{"formula": "α-SnO", "sg": "P4/nmm", "case": "+2.4% uniaxial strain along [001]", "xc": "DFT-LDA", "volume [Å³ per atom]": 16.6, "measured": "unstrained SnO (P4/nmm): volume 18.13 Å³/atom (296 K, diffraction)"}